Computed values

DFT (PBE) predicts that FeMgO₃ (R-3, No. 148) (+4.5% biaxial strain in the (0001) plane) has a mean atomic volume of 10.3 Å^3/atom. DFT (PBEsol) predicts that Mo₄N₆TiZr (P-3m1, No. 164) (+1.5% biaxial strain in the (0001) plane) has a mean atomic volume of 10.3 Å^3/atom. DFT (PBEsol) gives Na3PAs2I2 (Fmm2) a mean atomic volume of 31.9 Å^3/atom. SevenNet-l3i5+D3(BJ) (machine-learned potential) gives BaO₆SrTi₂ (Amm2, No. 38) (+2.4% biaxial strain in the (001) plane) a mean atomic volume of 13.0 Å^3/atom. PET-OMAD-S (machine-learned potential) gives Al₂InP₃ (P3m1, No. 156) a mean atomic volume of 22.0 Å^3/atom. MACE-MPA-0 (machine-learned potential) predicts that AsClMnPd (P3m1, No. 156) (at 4 GPa) has a mean atomic volume of 17.5 Å^3/atom. When AlAs (F-43m) is measured, the volume is 22.67 Å³/atom (diffraction). DFT (PBEsol) gives SC16 AlAs a mean atomic volume of 20.9 Å^3/atom. DFT-LDA predicts that N₂SiZn (R3m, No. 160) (+1.6% biaxial strain in the (0001) plane) has a mean atomic volume of 10.5 Å^3/atom. DFT (PBE) gives Bi₂Ni (P31m, No. 157) a mean atomic volume of 25.3 Å^3/atom. In the lab, Sn (I4/mmm) shows a volume of 29.51 Å³/atom (diffraction). LAK gives bct Sn (I4/mmm, No. 139) a mean atomic volume of 29.8 Å^3/atom. DFT (PBEsol) gives CdGa₂O₄ (R3m, No. 160) a mean atomic volume of 11.9 Å^3/atom. DFT (PBE) gives Au₂In₃Sb (R3m, No. 160) (+1% biaxial strain in the (0001) plane) a mean atomic volume of 25.7 Å^3/atom. Experimentally, CuO2Sc (R-3m) has a volume of 12.75 Å³/atom (diffraction). DFT (PBEsol) gives delafossite CuO₂Sc (R-3m, No. 166) a mean atomic volume of 12.6 Å^3/atom. DFT (PBEsol) gives Cu₃KMnS₄ (P-43m, No. 215) a mean atomic volume of 20.2 Å^3/atom. PET-OMAD-S (machine-learned potential) gives Mg₄SSeTe₂ (Aem2, No. 39) a mean atomic volume of 28.4 Å^3/atom. MACE-MPA-0 (machine-learned potential) predicts that CdO₃Sn (C2/m, No. 12) (+1% biaxial strain in the (001) plane) has a mean atomic volume of 14.6 Å^3/atom. rigid-ion Morse (force field) predicts that SnSi3O8 (Cmmm) has a mean atomic volume of 9.2 Å^3/atom. DFT (PBEsol) predicts that Au₂Sb (Fd-3m, No. 227) has a mean atomic volume of 20.2 Å^3/atom. r2SCAN meta-GGA predicts that KLaO₆Ti₂ (P4/mmm, No. 123) has a mean atomic volume of 11.9 Å^3/atom. DFT (PBEsol) predicts that BiNi₂Sn (P-6m2, No. 187) has a mean atomic volume of 17.7 Å^3/atom. DFT (PBEsol) predicts that Sr2ZrTiO6 (P4mm) has a mean atomic volume of 13.1 Å^3/atom. DFT (PBE) gives cubic perovskite CaO₃V (at 12 GPa) a mean atomic volume of 10.4 Å^3/atom. DFT (PBE) gives GeTa (P6₃/mmc, No. 194) a mean atomic volume of 22.2 Å^3/atom. r2SCAN meta-GGA predicts that As₆GaIn₅ (P-4m2, No. 115) (at 0.5 GPa) has a mean atomic volume of 27.3 Å^3/atom. When unstrained Sr3P2O8 (R-3m) is measured, the volume is 12.76 Å³/atom (300 K, diffraction). r2SCAN meta-GGA predicts that α-Sr3P2O8 (R-3m) (+2% uniaxial strain along [11-20]) has a mean atomic volume of 12.9 Å^3/atom. PET-OMat-S+D3(BJ) (machine-learned potential) predicts that ordered Hf₀.₅Zr₀.₅S₂ (P-3m1, No. 164) (-2.4% uniaxial strain along [1-100]) has a mean atomic volume of 21.3 Å^3/atom. PET-OMat-S (machine-learned potential) gives Ag₂BaTe₄Ti (Cmm2, No. 35) (at 4 GPa) a mean atomic volume of 29.4 Å^3/atom. DFT-LDA gives Ge3Sn (P-6m2) a mean atomic volume of 20.0 Å^3/atom. PET-OMat-S (machine-learned potential) predicts that BGaP₂ (P3m1, No. 156) has a mean atomic volume of 16.0 Å^3/atom. As measured, HfN (Fm-3m) has a volume of 11.53 Å³/atom (diffraction). DFT-LDA predicts that HfN (P6₃mc, No. 186) has a mean atomic volume of 14.1 Å^3/atom. Measurements on unstrained NbRu (P4/mmm) find a volume of 15.88 Å³/atom (diffraction). PET-OMat-S (machine-learned potential) predicts that tetragonal NbRu (-2.4% uniaxial strain along [110]) has a mean atomic volume of 16.0 Å^3/atom. SevenNet-l3i5 (machine-learned potential) predicts that O₃SnZn (R32, No. 155) (started as R32) has a mean atomic volume of 11.9 Å^3/atom.